At the hybrid DFT (HSE06) level, gadolinium fluoride (GdF$_{3}$) [P6$_{3}$/m] shows a magnetic moment per atom of 1.8 μ_B/atom. As measured, GdF3 (Pnma) has a saturation moment per atom of 1.75 μB (powder, 2 K, VSM magnetometry). At the DFT (LDA) level, InNiCoSb [Pmma] ((100) in-plane biaxial strain of -3%) shows a magnetic moment per atom of 0.0 μ_B/atom.